[LDA] cubic GeFe2O4 (space group No. 227): theoretical energy gap = 0.00 eV; vs lab value: optical gap = 2.3 eV (spinel, single crystal, approximate, optical absorption edge)
[r²SCAN] hexagonal TiPdGe (space group No. 189), [0001] axis strained uniaxially by +2.4%: electronic density of states near the Fermi level (within about 0.2 eV) = 0.540 states/eV per atom, E_strained − E_unstrained = 3.492 meV atom⁻¹, applied uniaxial stress (σ > 0 for tension) = 2.733 GPa
[PBEsol] tetragonal Nb4CrMoB4 (space group No. 83): elastic tensor component C33 = 502.2 GPa, elastic tensor component C44 = 217.4 GPa, isotropic Poisson ratio (VRH) = 0.211, speed of sound (longitudinal, polycrystalline) = 8.216 km/s, transverse acoustic velocity vT in polycrystalline form = 4.972 km/s, Debye temperature from elastic wave velocities = 722.7 K
[HSEsol] MoNi3 (space group Pmmn), +1.6% biaxial strain in the (001) plane: electronic density of states near the Fermi level (within about 0.2 eV) = 0.448 states/eV per atom, E_strained − E_unstrained = 7.875 meV atom⁻¹, ⟨σ∥⟩ (tension positive) = 7.200 GPa
[PET-OMat-S (machine-learned potential)] monoclinic TiNb4N5 (space group No. 12), pressurized to 12 GPa: atomic volume = 10.4 Å³/atom
[PBEsol] orthorhombic RbAuSe (space group No. 63), ε_biax = +2% in the (001) plane, all other strains zero: nearest-neighbor distance averaged over all atoms = 2.780 Å, minimum first-shell distance around Rb = 3.491 Å, largest Rb–ligand distance in the first coordination shell = 4.147 Å
[BLYP] monoclinic violet tungsten oxide: electronic density of states near the Fermi level (within about 0.4 eV) = 0.187 states/eV per atom
[LAK] Ti3STe5 (space group P3m1): electronic density of states near the Fermi level (within about 0.2 eV) = 0.409 states/eV per atom
[r2SCAN+SOC] tetragonal PdInSn4 (space group No. 123): electronic density of states near the Fermi level (within about 0.2 eV) = 0.394 states/eV per atom
[rev-vdW-DF2] trigonal Nb2Re2S5Te3 (space group No. 156), under biaxial strain of +2% in the (0001) plane: atomic volume = 20.9 Å³/atom
[r2SCANh] tetragonal ordered GaAs0.4Sb0.6 (space group No. 119), [110] axis strained uniaxially by +2.4%: theoretical energy gap = 0.67 eV
[OFR2] C26H8Br2F14N2O4 (space group P-1) (remark: doubtful): harmonic mean of the directional hole effective masses = 4.487 mₑ
[r²SCAN] tetragonal Pb3Ti2O5F4 (space group No. 139), pressurized to 16 GPa: atomic volume = 11.6 Å³/atom
[r²SCAN] orthorhombic Nb3B4 (space group No. 71), under biaxial strain of +1.6% in the (010) plane: a-axis length = 3.194 Å, b-axis length = 3.268 Å, unit cell dimension c = 14.32 Å, crystallographic density Dx = 7.154 g/cm^3, nearest-neighbor distance averaged over all atoms = 2.090 Å, minimum first-shell distance around Nb = 2.379 Å; vs lab value: Nb3B4 (Immm): a = 3.137, b = 3.305, c = 14.82 Å (diffraction, on the paper's own axes); unstrained Nb3B4 (Immm): density = 7.32 g/cm³ (X-ray)
[r2SCAN+D3(BJ)] monoclinic NbMoWSSe5 (space group No. 8), under biaxial strain of +2.4% in the (001) plane: a-axis length = 17.80 Å, b-axis length = 3.422 Å, unit cell dimension c = 6.568 Å, crystallographic density Dx = 6.951 g/cm^3, nearest-neighbor distance averaged over all atoms = 2.510 Å, minimum first-shell distance around Se = 2.543 Å
[HSE06] tetragonal CuInGa4Se8 (space group No. 111): theoretical energy gap = 1.37 eV